Calculated properties

Formula  Space group  Case  Method  Cell volume per atom [Å³/atom]  measured
Nb4O5  I4/mmm  -  DFT-r2SCAN  13.3  Nb4O5 (P42/nmc): volume 11.83 Å³/atom (diffraction)
Na4SnSe4  #114  -  DFT-r2SCAN  27.0  -
ZnInGaS4  P3m1  -  HSEsol  21.0  -
La3Ti2N5I2  #139  -  r2SCANh  19.7  -
VO(AsO4)  Cc  -  DFT-r2SCAN  13.1  VO(AsO4) (P21/c): volume 11.92 Å³/atom (298 K, diffraction)
NaMn2HO2  Cmc21  -  DFT-r2SCAN  13.2  -
Fe4Co3Ni  R-3m  -  DFT-r2SCAN  11.5  -
CdInAlTe4  I-4  -  DFT-HSE06  35.0  -
SrCrHO2  #123  -  DFT-PBE  11.1  -
KMn2N2  I4/mmm  -  DFT-r2SCAN  15.1  -
CaSO4  P3121  no spin  DFT-r2SCAN  12.5  CaSO4 (Cmcm): volume 12.76 Å³/atom (diffraction)
CsGdZnO3  #63  -  DFT-r2SCAN  18.6  -
δ-AgV2O5  -  -  DFT-r2SCAN  11.8  -
α′-Ga2S3  #9  -  r2SCAN+D4  21.5  volume 21.34 Å³/atom (294 K, diffraction)
AgNiCl3  R-3c  -  r2SCAN+rVV10  19.3  -
Fe3CrO6  #1  -  r2SCAN+U  10.8  -
ScPt2Ga  #62  -  DFT-r2SCAN  16.8  -
CaNiAl2  #63  -  DFT-r2SCAN  18.6  -
Ba2PmBiO6  #12  -  DFT-r2SCAN  16.5  -
LiAuO2  #12  -  r2SCAN+rVV10  11.0  -
LiMgAg3Al  #139  -  DFT-r2SCAN  16.4  -
TcSiB  Pnma  -  DFT-r2SCAN  11.1  -
Lu3CuZn2In3  P-62m  -  DFT-r2SCAN  20.6  -
Cu4SnS5  I-4  -  DFT-PBEsol  18.3  -